DFT results

When RuK2SbO6 (P4/mmm, no. 123) is calculated with DFT-r2SCAN, the V/N is 12.1 Å³/atom. When Rb2Zr4O9 (R3m) is calculated with DFT-r2SCAN, the crystal density is 4.84 g/cc and the cohesive energy E_c is 6.60 eV per atom. We ran DFT-r2SCAN on PtLa2As2 (P63/mmc, no. 194) and found that its modulus of elasticity in shear is 41 GPa and its tensile modulus is 107 GPa. When InLuBaBr6 (P-31c, no. 163) is calculated with DFT-PBE, the V/N is 41.0 Å³/atom. We ran DFT-r2SCAN on Ni2CuLi2O5 (Cm, no. 8) and found that its magnetic moment per atom is 0.00 μB per atom. When Be2Ru (P-62m, no. 189) is calculated with DFT-r2SCAN, the crystal density is 6.26 g/cc, the cohesive energy E_c is 4.61 eV per atom and the electronic density of states at the Fermi level N(E_F) is 0.459 per eV per atom. When RuMg2LuO6 (R3, no. 146) is calculated with DFT-r2SCAN, the calculated lowest direct bandgap is 1.49 eV. When HfEuO3 (Imma, no. 74) is calculated with DFT-r2SCAN, the modulus of elasticity in shear is 88 GPa and the tensile modulus is 225 GPa. We ran DFT-r2SCAN on Cu2Ni3Li4Ge3 (P3m1, no. 156) and found that its V/N is 11.8 Å³/atom. We ran GW (G0W0@HSE06) on InBr (Cmcm, no. 63) and found that its calculated energy gap is 1.89 eV. As measured, it has a band gap of 2.13 eV (single crystal, 2 K, wavelength-modulated absorption). We ran DFT-r2SCAN on ScCo2TlSe4 (P-3m1, no. 164) and found that its max. atomic moment is 2.30 μB, its saturation magnetisation μ_0M_s is 0.00 T and its energy of the lowest non-ferromagnetic order relative to the ferromagnetic state is -102 meV per magnetic atom. We ran DFT-r2SCAN on Li7SbS2 (P3m1) and found that its enthalpy of formation is -1.10 eV per atom. We ran r2SCAN+U on NiCdF4 (P-421m, no. 113) and found that its magnetic moment per atom is 0.00 μB per atom. We ran r2SCAN+U on MnRhO4 (P-421m) and found that its crystal density is 6.25 g/cc, its decomposition energy (negative if stable) is 20 meV/atom and its electronic density of states at the Fermi level N(E_F) is 0.07 per eV per atom. We ran r2SCAN+U on Fe2LiF6 (I212121, no. 24) and found that its enthalpy of formation is -2.62 eV per atom. We ran DFT-r2SCAN on BePO3F (R3, no. 146) and found that its crystal density is 1.70 g/cc, its decomposition energy (negative if stable) is 32 meV/atom and its cohesive energy E_c is 5.48 eV per atom. We ran DFT-r2SCAN on Nb2CrMgO6 (R3, no. 146) and found that its V/N is 10.8 Å³/atom. When LaCrSbO6 (P2/c) is calculated with PBEsol+DMFT at 600 K, paramagnetic, the largest equal-time local moment ⟨m_z²⟩^(1/2) from dynamical mean-field theory (DMFT) is 2.34 μB and the maximum persistent local magnetic moment along one axis in the paramagnetic state (DMFT) is 2.0 μB. When Re4W2C3 (Pbcn, no. 60) is calculated with DFT-r2SCAN, the calculated energy gap is 0.00 eV. When C14 Os2Zr is calculated with DFT-r2SCAN, the bulk modulus B is 280 GPa. When YLuLi2F8 (I-4, no. 82) is calculated with DFT-HSE06, the V/N is 11.8 Å³/atom. When Zn2Ir4CaGe2 (Immm, no. 71) is calculated with DFT-r2SCAN, the magnetic moment per atom is 0.00 μB per atom. We ran a learned potential, in random cells that it relaxed and DFT didn't on Al3Li3Se4S2 (Pna21, no. 33) (pair: S Se) and found that its ordering energy ΔE_ord from a machine-learned interatomic potential, in cells optimised with that potential and not with DFT is 2 meV/atom. When V3O6H (Cm, no. 8) (double counting: following, kelvin: 600) is calculated with PBEsol+DMFT at 600 K, paramagnetic, the DMFT gap in the paramagnetic phase is 0.0 eV, the maximum persistent local magnetic moment along one axis in the paramagnetic state (DMFT) is 2.8 μB and the largest equal-time local moment ⟨m_z²⟩^(1/2) from dynamical mean-field theory (DMFT) is 2.96 μB.